At the r2SCAN level, K₂O₆PtTl₂ in C2/m shows a volume of 16 Å³ per atom.

At the r2SCAN level, In₂MgRu in Cmcm shows a volume of 20 Å³ per atom.

At the r2SCAN level, Al₁₂RhY₄ in Im3̄m shows a volume of 19 Å³ per atom.

According to r2SCAN+U, LiO₇PV₂ in P2₁ has a volume of 11 Å³ per atom.

At the r2SCAN+rVV10 level, AtCl₂Tl₃ in C2/c shows a volume of 36 Å³ per atom.

According to r2SCAN, AsRu₂SbV₂ in Pm has a volume of 17 Å³ per atom.

According to r2SCAN+rVV10, Ba₂MnSe₂Te in Pnma has a volume of 32 Å³ per atom.

At the r2SCAN level, CrO₁₂Y₆ in R3̄ shows a volume of 13 Å³ per atom.

According to r2SCAN+rVV10, Tl3CeBi2Se6 in C2/m has a volume of 30 Å³ per atom.

According to r2SCAN, As₂CoTa₆ in P6̄2m has a volume of 16 Å³ per atom.

At the r2SCAN level, Li2MnHfS4 in P2/m shows a volume of 18 Å³ per atom.

At the r2SCAN+rVV10 level, KLaPuCl6 in P-31c shows a volume of 33 Å³ per atom.

At the r2SCAN level, SeSn₃Ti₅ in P6₃/mcm shows a volume of 18 Å³ per atom.

At the r2SCAN level, LaNi₄Pd in Cmmm shows a volume of 15 Å³ per atom.

According to r2SCAN, Au₂Ti₄Zn₅ in P2/m has a volume of 16 Å³ per atom.

At the r2SCAN+U level, Cd₂MoNpO₈ in Cmmm shows a volume of 13 Å³ per atom.

According to r2SCAN, Y8AsP4S3 in R-3m has a volume of 22 Å³ per atom.

At the r2SCAN level, Co₂CrNi₅ in Pbam shows a volume of 11 Å³ per atom.

At the r2SCAN level, Al₅NiY₃ in P6̄2m shows a volume of 20 Å³ per atom.

According to r2SCAN+rVV10, manganese bismuth selenide in C2/m has a volume of 27 Å³ per atom.

At the r2SCAN+U level, Ba₂H₆NiO₆ in P2₁/c shows a volume of 11 Å³ per atom. In experiments on it, the volume is 10.58 Å³/atom (298 K, diffraction).

At the r2SCAN level, Ce8C3O4N in R-3m shows a volume of 17 Å³ per atom.

According to r2SCAN, La4NiAu in P21/m has a volume of 30 Å³ per atom.

According to r2SCAN+rVV10, Cs2LiPa2Se6 in C2/m has a volume of 34 Å³ per atom.

According to r2SCAN, La₃RhSn₃ in C2/m has a volume of 29 Å³ per atom.

At the r2SCAN level, N₄Np₂Sr in I4₁/amd shows a volume of 18 Å³ per atom.

According to r2SCAN+rVV10, BaP₂Pd in Amm2 has a volume of 24 Å³ per atom.

At the r2SCAN level, YMg9Ag3 in C2/m shows a volume of 21 Å³ per atom.

At the r2SCAN+rVV10 level, Br₆CsLaRb₂ in P2₁/c shows a volume of 41 Å³ per atom.

At the r2SCAN+rVV10 level, Y6GaTe3S2 in C2/m shows a volume of 26 Å³ per atom.

According to r2SCAN+rVV10, K₂Pb₂Se₂Te in C2/m has a volume of 38 Å³ per atom.

At the r2SCAN level, Ag₃YZn in P2₁/m shows a volume of 19 Å³ per atom.